Simulation summary

According to evGW@r2SCAN, Li9BiSb2 (space group Immm) ((001) biaxial strain, ε_∥ = +1.5%, ε_⊥ = 0) has a theoretical smallest direct gap of 1.405 eV.
According to HSE06, Pb5Mg2Se2Te5 (space group R3m) (+1.5% (0001) biaxial strain) has a theoretical smallest direct gap of 0.956 eV, an energy relative to the unstrained cell of 2.979 meV/atom and a mean in-plane stress, positive in tension of 1.037 GPa.
At the DD-r2SCANH level, beta-CuCNS (space group P63mc) (under uniaxial strain of -4.5% in the [11-20] direction) shows a theoretical smallest direct gap of 4.182 eV. In the lab, CuCNS (rhombohedral beta-CuCNS, R3m) shows a smallest direct gap of 3.84 eV (film, UV-vis absorption).
According to GW (G0W0 from HSE06), In3AlP3As (space group Amm2) has a theoretical smallest direct gap of 1.685 eV.
According to r2SCANh, C6Cl6 (space group P21/c) has a theoretical smallest direct gap of 4.411 eV.
According to HSE06, BaCaTi2O6 (space group Pmm2) has a theoretical smallest direct gap of 3.979 eV.
According to HSE06, BaCdH4F8 (space group F222) has a theoretical smallest direct gap of 7.889 eV.
At the HSE06@PBE level, HfZrO4 (space group P21/c) shows a theoretical smallest direct gap of 5.686 eV.
At the HSE06 level, C4H7I2NS2 (space group Cc) (uniaxial ε_[010] = +2.4%, ε_⊥ = 0) shows a theoretical smallest direct gap of 3.238 eV.
At the HSE06 level, CsMg2Cd2As3 (space group P-4m2) shows a theoretical smallest direct gap of 1.445 eV, a shear modulus (Hill average) of 17.03 GPa, a Young's modulus (Hill average) of 42.55 GPa, an elastic constant C11 of 78.10 GPa, an elastic constant C12 of 13.22 GPa and an elastic constant C13 of 11.48 GPa.
According to B3LYP, S (space group P3221) (+4.5% (11-20) biaxial strain) has a theoretical smallest direct gap of 3.287 eV.
According to LDA, C2Cl4N3P (space group Cmcm) (at 1.5 gigapascals) has a theoretical smallest direct gap of 3.307 eV.
According to AM05, vacancy-ordered double perovskite Cs2TeBr6 (space group Fm-3m) (under uniaxial strain of +1.5% in the [001] direction) has a theoretical smallest direct gap of 2.396 eV.
At the B3PW91 level, In4Ga2Se5S (space group P3m1) shows a theoretical smallest direct gap of 1.539 eV.
At the DD-PBE0 level, SbO2IF8 (space group P21/c) (at 4 gigapascals) shows a theoretical smallest direct gap of 7.082 eV.
At the evGW0@PBEsol level, PPbF7 (space group P-1) shows a theoretical smallest direct gap of 9.019 eV.
At the LDA level, RbK2Cu3Sb2 (space group R-3m) (in the unit cell of RbK2Cu3As2) shows a theoretical smallest direct gap of 1.035 eV.
According to HSE06, Cd5HgS5Te (space group P3m1) has a theoretical smallest direct gap of 0.535 eV and a hole mass (harmonic mean over directions) of 0.341 m_e.
At the r²SCAN level, Ti5Pt4NiGe5 (space group R3m) shows a theoretical smallest direct gap of 1.328 eV.
At the GW (G0W0 from r2SCAN) level, GaSF (space group P3m1) (at 0.5 gigapascals) shows a theoretical smallest direct gap of 5.448 eV.
At the DD-RSH-CAM level, LiO2Br (space group Cmcm) (on the lattice of LiO2Cl) shows a theoretical smallest direct gap of 5.532 eV.
At the vdW-DF2 level, CsHSe (space group P21/m) shows a theoretical smallest direct gap of 2.261 eV.
At the HSE06 level, In5As3S3 (space group Pmm2) (+3.6% (010) biaxial strain) shows a theoretical smallest direct gap of 0.972 eV, an energy relative to the unstrained cell of 18.68 meV/atom and a mean in-plane stress, positive in tension of 2.842 GPa.
According to HSE06+D3(BJ), Ge2SnSSe5 (space group Cm) has a theoretical smallest direct gap of 1.302 eV.